Calculated properties

We ran DFT-LDA on L10 VRh (+2% uniaxial strain parallel to [100]) and found that its volume is 13.0 Å³/atom. As measured, unstrained VRh (P4/mmm) has a volume of 13.58 Å³/atom (diffraction).

We ran GGA-PBEsol on K4OBr2 [I4/mmm] (+3% uniaxial strain parallel to [110]) and found that its volume is 31.2 Å³/atom. In experiments on unstrained K4OBr2 (I4/mmm), the volume is 31.25 Å³/atom (diffraction).

We ran SevenNet-0 (machine-learned potential) on SrSiOSe2 [P212121] and found that its volume is 24.5 Å³/atom.

We ran PET-MAD-S 1.6 (machine-learned potential) on Ca4Mg4Si3Ge [I4mm] and found that its volume is 23.4 Å³/atom.

We ran r2SCAN+rVV10 on CoGeO2 [Cm] (remark: not the ground state) and found that its volume is 10.8 Å³/atom.

We ran r2SCAN meta-GGA on FeCo3Ni [P21/m] and found that its volume is 11.0 Å³/atom.

We ran DFT-LDA on C2H2N6O4 [P21/c] and found that its volume is 9.9 Å³/atom. Measurements on it find a volume of 11.47 Å³/atom (293 K, diffraction).

We ran r2SCAN meta-GGA on V5C6 [Cmmm] and found that its volume is 8.5 Å³/atom.